Calculated properties

Calculations on the (113) surface of LiHf3Si3 (C2/m) with r²SCAN yield a work function of 4.19 eV.
With HSE06, on the structure from r2SCAN, we obtain for Ga3In2O12Y3 (Ia-3d) an electronic permittivity in HSE06 of 3.69.
With an optimally tuned hybrid (PBE-based, with a spin-orbit correction), we obtain for 4H-zinc(II) selenide a theoretical excess of the least direct gap over the band gap, by the optimally tuned hybrid of 0.00 eV.
With r2SCAN+rVV10, we obtain for chalcopyrite magnesium germanium diphosphide a lattice thermal conductivity along a at 300 K by the Boltzmann equation in r2SCAN of 21.71 W/(m K), a lattice thermal conductivity along b at 300 K by the Boltzmann equation in r2SCAN of 21.71 W/(m K), a lattice thermal conductivity along c at 300 K by the Boltzmann equation in r2SCAN of 24.87 W/(m K), a free path beyond which half of the heat is carried at 300 K by the Boltzmann equation in r2SCAN of 187.7 nm, a mean lattice thermal conductivity with one isotope of each element at 300 K by the Boltzmann equation in r2SCAN of 23.96 W/(m K) and a share of the heat-carrying phonons' scattering that is by four-phonon collisions at 300 K by the Boltzmann equation in r2SCAN of 6.7 %.
Calculations on the Sb2Sc3Se (0 1 0) surface (Immm) with r2SCAN+rVV10 yield a surface energy of 0.70 J/m².
Calculations on the Hf3O8Zr (1 0 2) surface (I-42m) with r²SCAN yield a surface energy of 1.84 J/m².
As measured, GaAs (F-43m) has a volume of 22.59 Å³/atom (diffraction). With r²SCAN, we obtain for zinc-blende gallium(III) arsenide a volume of 22.7 Å³ per atom.
Calculations on BaLa2O4 (Pnma) with derived from AMSET without the carriers' screening of phonons (r2SCAN's bands fitted to HSE06's, with spin-orbit coupling), and from the phonons' Boltzmann equation (r2SCAN) yield a peak figure of merit with electrons at 900 K for the lattice scaled from 300 K of 0.175.
With HSE06, we obtain for Na2Ti12O25 (P1) (remark: without LO-TO splitting) a highest zone-center phonon frequency of 975 cm⁻¹.
When CaMgSi2O6 (C2/c) is measured, the thermal conductivity is 4.27 W/(m K) (diopside, 293 K) and the thermal conductivity is 5.02 W/(m K) (diopside, polycrystal, 298 K). Calculations on calcium magnesium disilicate (C2/c) (temperature: 300) with Boltzmann equation in PET-OMat, on a structure that the potential relaxed and DFT didn't yield a share of the lattice thermal conductivity that is tunnelling between modes at 300 K by the Boltzmann equation in a learned potential of 9.23 %, a share of the heat-carrying phonons' scattering that is by four-phonon collisions at 300 K by the Boltzmann equation in a learned potential of 5.8 %, a free path beyond which half of the heat is carried at 300 K by the Boltzmann equation in a learned potential of 16.3 nm, a lattice thermal conductivity along a at 300 K by the Boltzmann equation in a learned potential of 4.73 W/(m K), a lattice thermal conductivity along b at 300 K by the Boltzmann equation in a learned potential of 4.56 W/(m K) and a lattice thermal conductivity along c at 300 K by the Boltzmann equation in a learned potential of 8.56 W/(m K).
With r²SCAN, we obtain for the Ge2Ir2U (1 1 3) surface (P4/nmm) a surface energy of 1.51 J/m².
Calculations on Fe3Ni5 (Cmmm) (j: 0.3, double counting: fixed, bands: r2scan, kelvin: 600) with r2SCAN+DMFT at 600 K with J = 0.3 eV and a fixed double counting (remark: with mostly assumed scattering) yield a paramagnet's electronic thermal conductivity at 600 K by DMFT of 37.1 W/(m K).
Calculations on BrLa5Te4 (R-3m) with Meep, on r2SCAN+rVV10 yield a wire-grid extinction ratio at 365 nm of 5.1 dB and a wire-grid transmittance at 365 nm of 83 %.
Calculations on LaSr4Te5 (I4/mmm) with r2SCAN+rVV10 yield a contrast of the reflectance between polarisations at 555 nm of 1 points.
Calculations on the Ag3KTe2 (1 1 -2) surface (C2/m) with r2SCAN+rVV10 yield a surface energy of 0.42 J/m².
With PBEsol, with HSE06's band energies, we obtain for lithium metaantimonate (R-3) a weighted hole mobility, the mobility times the density-of-states mass to the power 3/2 of 69 cm²/(V s) and a hole mobility in the basal plane, where the crystal is tetragonal, trigonal or hexagonal of 1 cm²/(V s).
With r²SCAN, we obtain for In3MgSr4 (R-3m) a net magnetic moment of 0.00 μB per atom.
Calculations on CaO6PbTi2 (Pmc2_1) with HSE06 yield a volume of 11.8 Å³ per atom.
Calculations on Ba3Fe2O9W (P6_3mc) with HSE06, on the structure from r2SCAN+U yield an electronic permittivity in HSE06 of 4.70.
Calculations on AgPS (Pnma) with r2SCANh yield a theoretical band gap of 0.87 eV.
With r²SCAN, we obtain for LaCu2Sb2 (Cmcm) a density of 7.54 g/cm³, an energy above competing phases of 53 meV/atom, a cohesive energy of 3.98 eV/atom and a states at Fermi level of 0.25 per eV per atom.
With G0W0 with spin-orbit coupling, we obtain for Ga2HgSe3 (P2_1/m) a theoretical band gap of 2.53 eV.
With Boltzmann equation in r2SCAN, we obtain for calcium zirconium borate (R-3) a share of the lattice thermal conductivity that is tunnelling between modes at 300 K by the Boltzmann equation in r2SCAN of 4.29 %, a ratio of the best direction's lattice thermal conductivity to the worst's at 300 K by the Boltzmann equation in r2SCAN of 1.56, a lattice thermal conductivity in r2SCAN at 300 K in the worst direction of 5.11 W/(m K), a mean width of the phonons, as a share of their frequency, at 300 K by the Boltzmann equation in r2SCAN of 1.67 % and a mean lattice thermal conductivity at 300 K by the Boltzmann equation in r2SCAN of 7.00 W/(m K).
Calculations on SiTe2Y3 (Immm) with r2SCAN, intrinsic part, bands filled at 300 K yield a spin Hall conductivity in r2SCAN with the spin along its own flow of 13 ħ/e S/cm and a spin Hall conductivity in r2SCAN of -6 ħ/e S/cm.